With PBE+SOC, we obtain for a nanosheet of indium monosulfide (in-plane uniaxial ε = +0.75%, ⊥ shortest lattice translation) an electron affinity of 4.14 eV.

Calculations on bismuth ferrite (space group R3c, No. 161) with PBE (remark: not the ground state) yield a magnetic moment of 0.64 μB/atom. In experiments on BiFeO3 (perovskite), the saturation moment per atom is 0.01 μB (in a saturating field, 5 K, weak ferromagnetism of canted antiferromagnet, epitaxial film, SQUID magnetometry).

With MACE-MPA-0 (machine-learned potential), we obtain for LaZn5 (space group P6/mmm, No. 191) a volume of 18.3 Å³/atom. Measurements on it find a volume of 18.36 Å³/atom (296 K, diffraction).

Calculations on a sheet of SnGeSe2 (+2.4% biaxial strain in its plane) with HSE06 yield a theoretical smallest direct gap of 1.794 eV.

Calculations on CaMoO6Sr2 (space group Fm-3m, No. 225) with PET-OMat-S (machine-learned potential) yield a lowest optical phonon at the zone centre (negative if imaginary) of -170.6 cm⁻¹.

Calculations on InP2Tl (space group R3m, No. 160) ((11-20) biaxial strain, ε∥ = +2%, ε⊥ = 0) with PBE yield a mean distance to the nearest neighbour of 2.631 Å, a shortest distance from P to its first shell of neighbours of 2.621 Å and a longest distance from P to its first shell of neighbours of 2.693 Å.

Calculations on Ba2ZrPbO6 (space group Fm-3m) with PBEsol yield a bulk modulus of 142 GPa.

With PET-MAD-S 1.6 (machine-learned potential), we obtain for HfSe8Zr3 (space group P-4m2, No. 115) (at a pressure of 1 GPa) a volume of 24.1 Å³/atom.

With PET-MAD-S 1.6 (machine-learned potential), we obtain for WTi3Si4 (space group Pmm2) (-0.5% uniaxial strain along [001]) a volume of 14.6 Å³/atom.

With PBEsol, we obtain for LiNbO3-type ZnGeO3 (space group R3c) (+2% biaxial strain in the (10-10) plane) a volume of 9.8 Å³/atom.

Calculations on Ge13Sn3 (space group Cm, No. 8) with PBEsol yield a mean distance from the Sn site to its 4 nearest neighbours of 2.609 Å.

Calculations on HfTa2Si6 (space group C222) (+1.6% biaxial strain in the (010) plane) with PET-OMat-S (machine-learned potential) yield an energy relative to the unstrained cell of 9.158 meV/atom and a mean in-plane stress, positive in tension of 5.884 GPa.

With r2SCAN+D3(BJ), we obtain for TeI2 (space group P42/mnm) a volume of 49.2 Å³/atom.

With PBE, we obtain for a nanosheet of Ga2SSe (remark: doubtful) an ionization potential of 6.13 eV.

Calculations on AlGaO3 (space group Cm, No. 8) (at a pressure of 10 GPa) with PBE yield a lattice constant a of 11.92 Å, a lattice constant b of 2.964 Å, a lattice constant c of 5.697 Å, a density of 4.916 g/cm³, a mean distance to the nearest neighbour of 1.818 Å and a shortest distance from Ga to its first shell of neighbours of 1.818 Å.

With r2SCAN, we obtain for Be3MgO4 (space group I-42m, No. 121) (under biaxial strain of -1.5% in the (100) plane) an energy relative to the unstrained cell of 3.332 meV/atom and a mean in-plane stress, positive in tension of -4.580 GPa.